DFT results

| Crystal | Symmetry | Case | Functional | Remark | Result | expt. |
|---|---|---|---|---|---|---|
| Ag4Sc | I4/m, #87 | - | r2SCAN | - | formation energy from the elements -0.19 eV atom⁻¹ | - |
| TlLa3C | Pm-3m, #221 | - | r2SCAN | - | formation energy from the elements -0.42 eV atom⁻¹ | - |
| pseudobrookite-type Ti2MgO5 | - | - | derived from the Bethe-Salpeter equation (on r2SCAN's bands, from G0W0's gap), with any spin-orbit correction | - | spin-orbit-corrected transition energy of the lowest dipole-allowed exciton 4.47 eV | - |
| Lu2GeI2 | R-3m | - | r2SCAN | - | net magnetic moment μ 0.00 μB per atom | - |
| RuMgLaSrO6 | P21, #4 | - | a learned potential, harmonic, on a structure that the potential relaxed and DFT didn't | - | lowest zone-center optical phonon frequency (MLIP, imaginary shown as negative) 78 cm^-1; MLIP highest zone-center phonon frequency without the non-analytical correction 760 cm^-1; phonon ω_min over cell-doubling q (ML potential, < 0 if imaginary) 59 cm^-1; wavenumber of the largest imaginary mode from a machine-learned force field (written as negative, 0 if absent) 0 cm^-1; upper limit of the phonon spectrum predicted by an ML potential 762 cm^-1; first moment of the normalised phonon DOS from a machine-learned potential 339 cm^-1 | - |
| tetragonal VLaO4 | I41/amd, #141 | - | HSE06 | - | calculated band gap Eg 4.58 eV | VLaO4 (monoclinic monazite, P21/c): band gap 3.4 eV (powder, 300 K, diffuse reflectance) |
| Ti2PbO6 | C2/m, #12 | - | Boltzmann equation in r2SCAN | - | relative coherence contribution to the lattice thermal conductivity at room temperature (BTE, r2SCAN) 8.77 %; κL,max/κL,min at room temperature (r2SCAN, BTE) 1.49; worst-direction phonon thermal conductivity kph at room temperature (Boltzmann transport, r2SCAN) 4.81 W/(m·K); average frequency-normalised phonon broadening at room temperature at the r2SCAN level 3.1 %; isotropic average of the lattice thermal conductivity at room temperature at the r2SCAN level 5.72 W/(m·K) | - |
| In2GeTe | I-42d, #122 | gap: HSE06, wavelength: 589, thickness: 500 | an independent-particle absorption spectrum (r2SCAN, shifted to HSE06's gap) | - | calculated optical absorption edge minus bandgap 0.12 eV; real refractive index (589 nm) 4.28; birefringence Δn at 589 nm 0.112 | - |
| ordered Ba0.5Sr0.5CuO2 | P4/mmm, #123 | - | r2SCAN+U | - | average volume per atom 14.1 A^3/atom | - |
| SnHf3 | I4/mmm, #139 | - | r2SCAN | - | formation energy from the elements -0.27 eV atom⁻¹ | - |
| FeMg2BiO6 | R3, #146 | - | r2SCAN+U | - | G-modulus 79 GPa; modulus of elasticity in tension 201 GPa | - |
| ZnMg2Te3 | Imm2, #44 | - | r2SCAN+rVV10 | - | calculated Eg^dir 2.51 eV | - |
| GeSe2 | Fdd2, #43 | start: r²SCAN, carriers: electrons | G₀W₀@r2SCAN, with spin-orbit coupling where it matters, at 300 K | - | conduction-band density of states mass from G₀W₀ 2.33 m_e | - |
| Pb2TiO9As2 | C2/c, #15 | - | HSE06 | - | net magnetic moment μ 0.00 μB per atom | - |
| Ho3LiGe2O8F2 | C2/c, #15 | - | HSE06 | 4f moments left out | net magnetic moment μ 0.00 μB per atom | - |
| (105)-oriented Al5RuMn4 surface | Pmmm, #47 | - | r2SCAN | - | γ_surf 1.80 J/m2 | - |
| SbAs3Te6 | R3m, #160 | - | HSE06 | - | calculated band gap Eg 0.45 eV | - |
| CaSrSi | Pnma, #62 | - | r2SCAN+U | - | bulk modulus B 37 GPa | - |
| (110)-oriented Al5NiFe surface | Cmcm, #63 | no spin | r2SCAN | - | work function 4.38 eV | - |
| defect chalcopyrite Ga2ZnTe4 | - | - | r2SCAN with spin-orbit coupling | - | r²SCAN linear spin-splitting constant α_CBM 0.66 eV Å; relative weight of the Rashba component in the r2SCAN conduction-band-edge spin texture 73 %; fraction of the CBM spin texture along a single axis (r2SCAN) 78 %; r2SCAN overall share of conduction-band-edge spins along a single axis 44 %; r2SCAN VBM valley splitting 0.000 meV | - |
| inverse spinel Fe2NiO4 | Imma, #74 | - | HSE06, on the structure from r2SCAN+U | - | ε_inf 5.34 | Fe2NiO4 (spinel, Fd-3m): electronic permittivity 7 (at 5000 nm, real part at about 5 um, above lattice modes, infrared optical constants) |
| (10-11)-oriented ordered Sn0.25Ge0.75Te surface | R3m, #160 | - | r2SCAN+rVV10 | - | γ_surf 0.35 J/m2 | - |
| (110)-oriented Hg7Na surface | Fm-3m, #225 | - | r2SCAN | - | work function 3.83 eV | - |
| NiHf3N | Cmcm, #63 | - | r2SCAN | - | average volume per atom 15.5 A^3/atom | - |